DFT results

With r2SCAN, we obtain for Sc3PtAu2 (P4/mmm, tetragonal) an energy of formation of -1.03 eV/atom.
With r2SCAN, we obtain for Cu2SiP2 (I-42d) a volume of 15.6 Å³/atom.
Calculations on Cu5CoPd3Pt (Pmm2, orthorhombic) with r2SCAN yield a net moment of 0.22 μB/atom.
With SevenNet-l3i5 (machine-learned potential), we obtain for Nb12InAl3 (Pmmm) (-1.5% uniaxial strain along [010]) an energy relative to the unstrained cell of 2.146 meV/atom and a uniaxial stress, positive in tension of -2.587 GPa.
Calculations on MnAu3 (I4/mmm, tetragonal) with PBEsol (remark: not the ground state) yield a net moment of 1.08 μB/atom.
With PBEsol+DMFT, we obtain for Fe4Pt3Ni (Pmmm, orthorhombic) a calculated band gap of 0.00 eV.
Calculations on MgCdSe2 (Amm2) (on the lattice of MgCdTe2) with DSH yield a calculated band gap of 2.47 eV.
With HSE06, we obtain for lutetium polonide (LuPo) (P63/mmc, hexagonal) a volume of 30.4 Å³/atom. Experimentally, LuPo (Fm-3m) has a volume of 29.20 Å³/atom (diffraction).
Calculations on In2Al2NP3 (P3m1, trigonal) with GFN1-xTB (tight binding) yield a volume of 21.8 Å³/atom.
With r2SCAN, we obtain for Al4AsP3S8Se8 (C2, monoclinic) a volume of 25.1 Å³/atom.
With rev-vdW-DF2, we obtain for ScHSSe (Cmc21, orthorhombic) a volume of 21.4 Å³/atom.
With r2SCAN+rVV10, we obtain for TaV2Ni6Zn3 (Cmmm, orthorhombic) a volume of 11.9 Å³/atom.